## cubic antiperovskite Ca<sub>3</sub>PN
GW (G0W0@r2SCAN) results
computed E<sub>g</sub> (direct): 2.07 eV
Z factor at the valence band edge: 0.74
quasiparticle renormalization factor Z at the CBM: 0.78

## orthorhombic La<sub>2</sub>Ti<sub>2</sub>O<sub>7</sub> (Cmc2<sub>1</sub>)
GW (G0W0@r2SCAN) results
computed E<sub>g</sub> (direct): 4.95 eV
Z factor at the valence band edge: 0.75
quasiparticle renormalization factor Z at the CBM: 0.76
computed band gap including spin-orbit coupling: 4.80 eV
computed min. direct gap (incl. SOC): 4.93 eV
measured: La2Ti2O7 (P21): optical gap 4.0 eV; La2Ti2O7 (monoclinic perovskite, P21): band gap 3.8 eV

## C<sub>7</sub>H<sub>8</sub>N<sub>2</sub>S (P2<sub>1</sub>/c)
HSE results
computed E<sub>g</sub> (direct): 3.74 eV
computed band gap including spin-orbit coupling: 3.74 eV

## Ga<sub>3</sub>SiCN<sub>3</sub> (Pm)
HSE results
computed E<sub>g</sub> (direct): 3.85 eV
computed band gap including spin-orbit coupling: 3.85 eV

## NaMg2RuH7 (P63/mmc)
HSE results
computed E<sub>g</sub> (direct): 4.53 eV
computed band gap including spin-orbit coupling: 4.50 eV

## CsTiCl<sub>5</sub> (Imm2)
HSE results
computed E<sub>g</sub> (direct): 3.93 eV
computed band gap including spin-orbit coupling: 3.86 eV

## K<sub>2</sub>Li<sub>2</sub>PuS<sub>4</sub> (C2/m)
HSE results
computed E<sub>g</sub> (direct): 2.08 eV

## PoO(SeO<sub>3</sub>) (Ima2)
r²SCAN results
computed E<sub>g</sub> (direct): 3.63 eV
computed band gap including spin-orbit coupling: 2.59 eV

## CsAg<sub>3</sub>Se<sub>2</sub> (C2/m)
HSE results
computed E<sub>g</sub> (direct): 0.97 eV
computed band gap including spin-orbit coupling: 0.95 eV

## keatite SiO<sub>2</sub>
HSE results
computed E<sub>g</sub> (direct): 7.61 eV
computed band gap including spin-orbit coupling: 7.56 eV
measured: SiO2 (P42/mnm): optical gap 8.75 eV (single crystal, 290 K, optical absorption threshold); SiO2 (phase not stated): band gap 9.0 eV (300 K)

## VCl<sub>2</sub>·2H<sub>2</sub>O (C2/m)
HSE results
computed E<sub>g</sub> (direct): 4.22 eV

## α-Gd<sub>2</sub>NCl<sub>3</sub>
HSE results
computed E<sub>g</sub> (direct): 4.77 eV

## LaFeO<sub>3</sub> (P4mm)
HSE results
computed E<sub>g</sub> (direct): 3.83 eV

## InAsTe<sub>3</sub> (P2<sub>1</sub>/m)
HSE results
computed E<sub>g</sub> (direct): 0.48 eV
computed band gap including spin-orbit coupling: 0.09 eV
computed min. direct gap (incl. SOC): 0.37 eV

## Cs<sub>2</sub>PdBrCl<sub>3</sub> (Amm2)
HSE results
computed E<sub>g</sub> (direct): 3.09 eV
computed band gap including spin-orbit coupling: 3.00 eV

## CoInF5 (C2/c)
HSE results
computed E<sub>g</sub> (direct): 3.81 eV

## Ba<sub>6</sub>Cu<sub>11</sub>F<sub>34</sub> (P-1)
HSE results
computed E<sub>g</sub> (direct): 4.63 eV

## Fr3CoH6 (Fm-3m)
HSE results
computed E<sub>g</sub> (direct): 3.94 eV
computed band gap including spin-orbit coupling: 3.85 eV
computed min. direct gap (incl. SOC): 3.87 eV

## CsSm<sub>2</sub>CuSe<sub>4</sub> (Cmcm)
HSE results
remark: 4f levels left out
computed E<sub>g</sub> (direct): 1.73 eV

## BaMg(CO3)2 (R-3m)
GW (G0W0@r2SCAN) results
computed E<sub>g</sub> (direct): 7.75 eV
Z factor at the valence band edge: 0.80
quasiparticle renormalization factor Z at the CBM: 0.86
computed band gap including spin-orbit coupling: 7.65 eV
computed min. direct gap (incl. SOC): 7.76 eV

## RbEuMo2O8 (P4/nnc)
HSE results
computed E<sub>g</sub> (direct): 3.12 eV

## Ag4SiP8 (I41/a)
HSE results
computed E<sub>g</sub> (direct): 1.93 eV
computed band gap including spin-orbit coupling: 1.69 eV

## CsUH2Br8 (P-1)
HSE results
computed E<sub>g</sub> (direct): 2.94 eV

## CdMoPoO<sub>6</sub> (P-42<sub>1</sub>m)
r2SCAN+rVV10 results
computed E<sub>g</sub> (direct): 3.36 eV
computed band gap including spin-orbit coupling: 3.04 eV